Simulation summary

compound & symmetry & functional & average volume per atom [Å³/atom] & expt. \\
\hline
wurtz-stannite Li2CdGeS4 & - & vdW-DF-cx & 21 & volume 21.10 Å³/atom (296 K, diffraction) \\
HfB2O5 & P21/c & r2SCANh & 8 & - \\
cubic CsSnCl3 & Pm-3m & HSE06+D3 & 34 & volume 33.35 Å³/atom (diffraction) \\
BiO(IO3) & Pca21 & MS2 & 15 & volume 14.96 Å³/atom (296 K, diffraction) \\
defect chalcopyrite HgIn2Te4 & - & BLYP & 41 & volume 33.81 Å³/atom (diffraction) \\
NbN & Fm-3m & DFT (PBE) & 11 & volume 10.57 Å³/atom (diffraction) \\
hexagonal Laves phase HfAl2 & - & hybrid DFT (HSE06) & 17 & - \\
C15 YbAl2 & - & rVV10 & 20 & - \\
Heusler Ni2TiGa & - & BLYP & 13 & volume 12.71 Å³/atom (diffraction) \\
orthorhombic ZnSb & Pbca & DFT (PBEsol) & 24 & volume 24.41 Å³/atom (diffraction) \\
orthorhombic V2C & - & rev-vdW-DF2 & 11 & volume 10.99 Å³/atom (diffraction) \\
D022 VAl3 & - & SCAN & 14 & - \\
vacancy-ordered double perovskite Cs2SnBr6 & Fm-3m & DFT (r2SCAN) & 37 & - \\
ReB4 & P63/mmc & HSEsol & 8 & - \\
C15 CaAl2 & - & revTPSS & 21 & volume 21.49 Å³/atom (diffraction) \\
TlInP2Se6 & P-1 & optB86b-vdW & 27 & volume 26.06 Å³/atom (175 K, diffraction) \\